Calculated properties

Crystal; Space group; System; measured; Method; Work function [eV]
PdBi; P63/mmc; (10-12) surface; -; DFT-r2SCAN; 4.45
Ti3B2; No. 127; (310) surface plane; -; DFT-PBEsol; 3.96
SrYO; C2/m; (100) surface; -; r²SCAN+rVV10; 3.06
Gd2Hg; No. 139; (102) surface plane; -; DFT-r2SCAN; 3.37
Sc3Fe7B2; No. 166; (11-26) surface plane; -; DFT-r2SCAN; 3.80
Ti2MnFe3; No. 194; (10-11) surface plane; -; DFT-r2SCAN; 3.51
Gd3InSi; No. 65; (131) surface plane; -; DFT-r2SCAN; 3.27
Ca4In2O; No. 141; (101) surface plane; -; r²SCAN+rVV10; 2.77
C15 ScNi2; -; (100) surface plane, NM calculation; -; DFT-r2SCAN; 3.68
La3Ni4Al7; C2/m; (100) surface, no spin; -; r²SCAN+rVV10; 3.13
RuB2; Pmmn; (110) surface; -; DFT-r2SCAN; 5.31
Pd6P; No. 14; (100) surface plane; -; DFT-r2SCAN; 4.57
Ti2TaMo2; No. 166; (11-23) surface plane; -; DFT-r2SCAN; 3.68
Cr3IrN; No. 221; (110) surface plane; -; DFT-r2SCAN; 3.86
Fe4AlGe; C2/m; (31-2) surface; -; DFT-r2SCAN; 4.56
Y3GeN2; No. 194; (10-10) surface plane; -; DFT-r2SCAN; 2.53
Nb7Rh6; No. 166; (01-12) surface plane; -; DFT-r2SCAN; 4.63
YAu; No. 63; (101) surface plane; -; r²SCAN+rVV10; 3.46
Nb3Mo3Al2; R32; (10-11) surface; -; DFT-r2SCAN; 3.88
Ti2VC3; No. 164; (10-12) surface plane; -; DFT-r2SCAN; 4.16
Pd2Ag2Al; No. 139; (001) surface plane; -; DFT-PBEsol; 4.32
Hf2Ta2Al3; No. 191; (10-13) surface plane; -; DFT-r2SCAN; 4.09
USbAs; P4/nmm; (101) surface; -; r²SCAN+rVV10; 4.82
Ba2Ag5Sn3; No. 72; (011) surface plane; -; r²SCAN+rVV10; 3.47
Sc3Ni2Ir; No. 123; (110) surface plane, NM calculation; -; r²SCAN+rVV10; 3.91
hcp Y; No. 194; (10-12) surface plane; Y (P63/mmc): work function 3.1 eV (photoelectric measurement); DFT-r2SCAN; 2.96
CoNiSb2; No. 164; (02-21) surface plane; -; DFT-r2SCAN; 4.60
LiNdBi; No. 62; (111) surface plane; -; r²SCAN+rVV10; 2.57
Ba3InN; No. 221; (111) surface plane; -; DFT-r2SCAN; 2.44
LaNiAs; P63/mmc; (11-20) surface, no spin; -; DFT-r2SCAN; 3.38
MgAu2; No. 139; (110) surface plane; -; DFT-r2SCAN; 4.37
Ti2Rh3Cu; No. 123; (111) surface plane; -; DFT-r2SCAN; 4.43